Calculated properties

r2SCAN+rVV10 run on Dy1 Li4 Tb3 Te8 (R-3m) finished: volume = 28.4 Å³ per atom
r2SCAN+U run on Na2 O6 Pu1 Tl3 (C2/m) finished: volume = 16.5 Å³ per atom
DFT-r2SCAN run on Cu3 Na2 O4 (C2/m) finished: volume = 10.9 Å³ per atom
DFT-r2SCAN run on VNiSb2 (Pnma) finished: volume = 18.3 Å³ per atom
r2SCAN+rVV10 run on Bi2 In1 K2 Li1 (Ibam) finished: volume = 33.1 Å³ per atom
DFT-r2SCAN run on Ge1 Ni1 Si1 Zr2 (C2/m) finished: volume = 16.4 Å³ per atom
r2SCAN+rVV10 run on As2 Au3 K2 Rb1 (R-3m) finished: volume = 27.3 Å³ per atom
DFT-r2SCAN run on KNa(OH)2 (I4/mcm) finished: volume = 11.8 Å³ per atom
r2SCAN+rVV10 run on I5 Mg1 Rb1 Sr1 (C2/c) finished: volume = 46.4 Å³ per atom
DFT-r2SCAN run on Na3Sc2TiS6 (C2/m) finished: volume = 19.6 Å³ per atom
DFT-r2SCAN run on Mo6 Pa1 S8 (R-3) finished: volume = 18.1 Å³ per atom
r2SCAN+rVV10 run on Cs3Ac2NpSe6 (C2/m) finished: volume = 36.8 Å³ per atom
r2SCAN+rVV10 run on As2 La5 Sb2 (Cmce) finished: volume = 30.7 Å³ per atom
r2SCAN+U run on InPuO4 (Cmmm) finished: volume = 13.7 Å³ per atom
DFT-r2SCAN run on Ag2 F8 Si1 (C2/m) finished: volume = 12.7 Å³ per atom
DFT-r2SCAN run on Ga3 Ge1 V12 (Pmmm) finished: volume = 13.4 Å³ per atom
DFT-r2SCAN run on Cu1 Pd9 Sn2 (P4/mmm) finished: volume = 15.4 Å³ per atom
r2SCAN+rVV10 run on KPb2BiCl8 (P2/m) finished: volume = 31.6 Å³ per atom
r2SCAN+U run on Ca2 Na3 O6 Pu1 (C2/m) finished: volume = 13.7 Å³ per atom
r2SCAN+rVV10 run on Er3 Pa1 S8 Tl3 (R-3m) finished: volume = 27.1 Å³ per atom
DFT-r2SCAN run on BaTi2As2 (I4/mmm) finished: volume = 23.6 Å³ per atom
r2SCAN+rVV10 run on Br6 Cu1 I2 Tl1 (P-1) finished: volume = 31.3 Å³ per atom
r2SCAN+rVV10 run on WSe2 (C2/m) finished: volume = 21.5 Å³ per atom; vs experiment: WSe2 (P63/mmc): volume = 20.15 Å³/atom (diffraction)
r2SCAN+U run on O18 Pu5 Sr5 (P-1) finished: volume = 15.1 Å³ per atom